Computed values

Calculations on GaAl3N4 [P-43m] with r²SCAN yield a calculated Eg (direct) of 4.00 eV. As measured, Al0.75Ga0.25N (alloy, wurtzite, P63mc) has a band gap of 5.25 eV (film, 300 K, deep-UV photoluminescence).
With HSE06, we obtain for Na2PrAsSeS3 [P21] (remark: 4f levels left out) a calculated Eg (direct) of 2.11 eV and a calculated E_gap with SO coupling of 1.92 eV.
With HSE06+D3, we obtain for CaSn2N2 [R-3m] a calculated Eg (direct) of 1.73 eV, a density of 5.96 g/cc and an E_compound − E_competing phases of 137 meV/atom.
With HSE06, we obtain for cobaltite (CoAsS) a calculated Eg (direct) of 2.10 eV and a calculated E_gap with SO coupling of 1.75 eV. As measured, CoAsS (Pca21) has a band gap of 0.75 eV (cobaltite, 298 K).
Calculations on ZrBr2 [P63/mmc] with HSE06 yield a calculated Eg (direct) of 1.85 eV.
With HSE06, we obtain for BePO2N [Cc] a calculated Eg (direct) of 8.18 eV.
Calculations on Al2CS [R-3m] with HSE06 yield a calculated Eg (direct) of 3.98 eV.
With r2SCANh, we obtain for Sr2WO5 [Pnma] a calculated Eg (direct) of 4.21 eV, a calculated E_gap with SO coupling of 4.16 eV, a density of 6.70 g/cc and an E_compound − E_competing phases of 13 meV/atom. Experiment gives Sr2WO5 (Pna21) a band gap of 4.0 eV (powder, UV-vis diffuse reflectance).
With HSE06, we obtain for FeGaN2 [I-42d] a calculated Eg (direct) of 3.44 eV and a calculated E_gap with SO coupling of 3.13 eV.
With HSEsol, we obtain for RhSiTe [Pbca] a calculated Eg (direct) of 1.00 eV, a calculated E_gap with SO coupling of 0.86 eV, a density of 7.81 g/cc and an E_compound − E_competing phases of 8 meV/atom.
Calculations on La2CuSbSe4S [Pnma] with HSE06 yield a calculated Eg (direct) of 0.93 eV.
Calculations on Ba2Si3Te2O12 [Fdd2] with HSE06 yield a calculated Eg (direct) of 4.67 eV and a calculated E_gap with SO coupling of 4.48 eV.